Computed values

Calculations on a neutral missing Ta atom in TaN (P63/mmc) (supercell of 36 atoms) with r2SCAN yield a DOS near EF (about ±0.4 eV) of 0.204 states/eV per atom. With PBEsol, we obtain for the (010) surface of PdPtSi2 (P21/m) (film thickness 5.3 Å) a specific surface energy of 1.65 J/m². Calculations on the (11-20) surface of Zn2MgS3 (R3m) (film thickness 3.8 Å) with PBEsol yield a theoretical VBM–CBM gap of 3.25 eV. With PET-OMat-S (machine-learned potential), we obtain for the (100) surface of SnNi3 (Pmmn) (film thickness 4.2 Å) a specific surface energy of 1.33 J/m². Calculations on the (10-10) surface of GaSe (P63/mmc) (film thickness 9.8 Å) with PBE yield a work function φ of 4.79 eV. Experiment gives GaSe (P-6m2) a work function of 5.2 eV (ultraviolet photoemission in ultrahigh vacuum). With PBEsol, we obtain for the (11-20) surface of Ce2NAs (R-3m) (film thickness 3.8 Å) (remark: doubtful) a DOS near EF (about ±0.2 eV) of 4.484 states/eV per atom. Calculations on Ni on a lattice site in Mo (1 in every 32 substituted) with r2SCAN yield a DOS near EF (about ±0.4 eV) of 0.666 states/eV per atom. With PBEsol, we obtain for the (110) surface of beta-brass (ZnCu) (Pm-3m) (film thickness 12.3 Å) a work function φ of 4.74 eV. Calculations on ordered In0.375Al0.625As (Amm2) with PET-OMAD-S (machine-learned potential) yield a ΔEf of -0.33 eV/atom. Calculations on a 2D slab of BiSbS3 (R3m) (1-layer-thick film) with r2SCAN+rVV10 (remark: doubtful) yield an ionization potential of 6.23 eV. With PBEsol, we obtain for a neutral Hf vacancy (site 2 of 2) in Hf3ZrO8 (P-4m2) (48-atom cell) a net spin magnetization integrated over the cell of 4 Bohr magnetons and a maximum site-projected spin moment of 0.574 Bohr magnetons. Calculations on Si4C2SnGe (I-4) with PBEsol yield a volume per atom of 15.8 Å3/atom.